ScCo2As in Fm-3m by r²SCAN => maximum local magnetic moment 1.23 Bohr magnetons, volume magnetization μ0M 0.45 T, magnitude of the spin polarisation P at the Fermi energy 100 %, energy of the lowest non-ferromagnetic order relative to the ferromagnetic state 159 meV per magnetic atom
Sr6NbO8 in Fm-3m by r²SCAN => maximum local magnetic moment 0.42 Bohr magnetons, volume magnetization μ0M 0.00 T, energy of the lowest non-ferromagnetic order relative to the ferromagnetic state -10 meV per magnetic atom
NaCo3O6 in C2/m by r²SCAN+U+rVV10 => maximum local magnetic moment 1.03 Bohr magnetons, volume magnetization μ0M 0.00 T
CoNi3Pt8 in P-3m1 by r²SCAN => maximum local magnetic moment 2.22 Bohr magnetons, volume magnetization μ0M 0.00 T, magnitude of the spin polarisation P at the Fermi energy 0.00 %, energy of the lowest non-ferromagnetic order relative to the ferromagnetic state -26 meV per magnetic atom
Mn3GaC2 in P63/mmc by r²SCAN => maximum local magnetic moment 2.47 Bohr magnetons, volume magnetization μ0M 0.00 T, magnitude of the spin polarisation P at the Fermi energy 0.00 %, energy of the lowest non-ferromagnetic order relative to the ferromagnetic state -32 meV per magnetic atom
Ni3Al4O9 in C2/m by r²SCAN => maximum local magnetic moment 1.63 Bohr magnetons, energy of the lowest non-ferromagnetic order relative to the ferromagnetic state -44.1 meV per magnetic atom
Bi16CuZr15O56 in P1 by r²SCAN (remark: the magnetic order is undecided) => maximum local magnetic moment 0.21 Bohr magnetons, volume magnetization μ0M 0.01 T
Mn3Rh2Ir2 in I4/mmm by r²SCAN => maximum local magnetic moment 3.51 Bohr magnetons, volume magnetization μ0M 0.00 T, magnitude of the spin polarisation P at the Fermi energy 0.00 %, energy of the lowest non-ferromagnetic order relative to the ferromagnetic state -206 meV per magnetic atom
Lu2CoRuGa2 in Pmc21 by r²SCAN => maximum local magnetic moment 1.36 Bohr magnetons, volume magnetization μ0M 0.00 T, magnitude of the spin polarisation P at the Fermi energy 0.00 %, energy of the lowest non-ferromagnetic order relative to the ferromagnetic state -41 meV per magnetic atom
FeGe2 in I4/mcm by r²SCAN => maximum local magnetic moment 2.08 Bohr magnetons, volume magnetization μ0M 0.00 T, magnitude of the spin polarisation P at the Fermi energy 0.00 %, energy of the lowest non-ferromagnetic order relative to the ferromagnetic state -68 meV per magnetic atom; vs lab value: ordered moment = 1.2 μB (for Fe)
FeCo6Ge3 in P21/m by r²SCAN => maximum local magnetic moment 3.14 Bohr magnetons, volume magnetization μ0M 1.16 T, magnitude of the spin polarisation P at the Fermi energy 12 %, energy of the lowest non-ferromagnetic order relative to the ferromagnetic state 41 meV per magnetic atom
Ca2NiCoN2 in P42/mnm by r²SCAN => maximum local magnetic moment 1.20 Bohr magnetons, volume magnetization μ0M 0.13 T, magnitude of the spin polarisation P at the Fermi energy 99 %, energy of the lowest non-ferromagnetic order relative to the ferromagnetic state 18 meV per magnetic atom
Ba3MgIr2 in Fd-3m by r²SCAN+rVV10 (remark: the magnetic order is undecided) => maximum local magnetic moment 0.08 Bohr magnetons, volume magnetization μ0M 0.07 T, magnitude of the spin polarisation P at the Fermi energy 11 %
MgNiIr5CdB2 in Cmmm by HSE (remark: the magnetic order is undecided) => maximum local magnetic moment 1.21 Bohr magnetons, volume magnetization μ0M 0.00 T, energy of the lowest non-ferromagnetic order relative to the ferromagnetic state -73 meV per magnetic atom
CsPd9Ag6S2 in P-3 by r²SCAN (remark: the magnetic order is undecided) => maximum local magnetic moment 0.09 Bohr magnetons, volume magnetization μ0M 0.03 T, magnitude of the spin polarisation P at the Fermi energy 22 %, energy of the lowest non-ferromagnetic order relative to the ferromagnetic state 1 meV per magnetic atom
Ti4Nb2S9 in P-3m1 by r²SCAN+rVV10 (remark: the magnetic order is undecided) => maximum local magnetic moment 0.47 Bohr magnetons, volume magnetization μ0M 0.04 T, magnitude of the spin polarisation P at the Fermi energy 43 %, energy of the lowest non-ferromagnetic order relative to the ferromagnetic state -1 meV per magnetic atom